Simulation summary

Formula, Symmetry, Case, observed, Functional, Remark, Result
LaAgSb2O5, P422, -, -, r2SCAN+rVV10, -, enthalpy of formation -1.83 eV/atom
KSr5Ti4V2N12, "P4mm, no. 99", -, -, DFT-r2SCAN, -, G 55 GPa; tensile modulus 143 GPa
FeRhAl2, P-3m1, -, -, DFT-r2SCAN, -, density ρ 6.19 g/cm³; energy relative to the most stable decomposition products 131 meV per atom; atomisation energy per atom 4.90 eV/atom; density of states at the Fermi level 0.47 per eV per atom
TiSbO2, "C2/c, no. 15", no spin, -, r2SCAN+U+rVV10, -, enthalpy of formation -2.43 eV/atom
SbBSeS3, "P1, no. 1", -, -, r2SCAN+rVV10, -, total magnetic moment per atom 0.00 μB per atom
MoB2O6, "P1, no. 1", (10-1) face, -, DFT-r2SCAN, may be polar, surface energy per unit area 0.58 J/m²
Fe2CoSi, P4/nmm, -, -, DFT-r2SCAN, -, enthalpy of formation -0.33 eV/atom
AgNiFeSnO5, "Cmc21, no. 36", -, -, r2SCAN+U, -, atomic volume 11.3 Å³/atom
Ta2MoC2, "Immm, no. 71", -, -, DFT-r2SCAN, -, total magnetic moment per atom 0.00 μB per atom
ZrNb2O7, "C2/c, no. 15", -, -, r2SCAN+rVV10, -, theoretical Eg^dir 3.48 eV
CuMgMnPtSe4, "P-3m1, no. 164", -, -, r2SCAN+rVV10, -, atomic volume 19.2 Å³/atom
BeSnN2, "Pna21, no. 33", -, -, r2SCAN+rVV10, -, enthalpy of formation -0.53 eV/atom
GaSnSbSe5, "P21/m, no. 11", -, -, r2SCAN+rVV10, -, density ρ 5.14 g/cm³; energy relative to the most stable decomposition products 38 meV per atom; atomisation energy per atom 3.29 eV/atom
CaIn3Ge4, "P2/c, no. 13", -, -, DFT-r2SCAN, -, total magnetic moment per atom 0.00 μB per atom
magnesium heptaboride (MgB7), "Imma, no. 74", -, "volume = 7.95 Å³/atom (293 K, diffraction)", DFT-r2SCAN, -, atomic volume 7.9 Å³/atom
Bi2IrO7, "Pc, no. 7", -, -, r2SCAN+rVV10, -, maximum local magnetic moment 0.69 μ_B; magnetization 0.00 T; E(lowest non-FM order) − E(FM) -94 meV per magnetic atom
Mg3MnNi4, "Im-3m, no. 229", -, -, DFT-r2SCAN, -, enthalpy of formation -0.14 eV/atom
MgNiFeRuO6, "R3, no. 146", -, -, DFT-r2SCAN, -, bulk modulus B 184 GPa
CoBO3, "R-3c, no. 167", -, -, DFT-r2SCAN, -, total magnetic moment per atom 0.00 μB per atom
Mg2(CH2O2N)(BO3), "Ama2, no. 40", (120) face, -, DFT-r2SCAN, may be polar, surface energy per unit area 0.79 J/m²
SrSc3As3, "C2/m, no. 12", -, -, DFT-r2SCAN, -, density ρ 4.47 g/cm³; energy relative to the most stable decomposition products 36 meV per atom; atomisation energy per atom 4.59 eV/atom; density of states at the Fermi level 0.36 per eV per atom
Sr2La2Fe8Ge3Si5, "P4mm, no. 99", -, -, DFT-r2SCAN, -, total magnetic moment per atom 0.00 μB per atom
BaWF8, "Pmmn, no. 59", -, -, DFT-r2SCAN, -, total magnetic moment per atom 0.00 μB per atom
Sr6ZrTi3Tc2O18, "C2/m, no. 12", bands: r2scan, -, constrained RPA (on r2SCAN's bands without spin), -, U_cRPA (frontier d bands) 2.1 eV; cRPA Hund's coupling J for the frontier d bands 0.24 eV; cRPA U/W ratio of the frontier d bands 1.95; ion-to-ion electron-transfer cost over the orbitals' spread due to hopping 2.23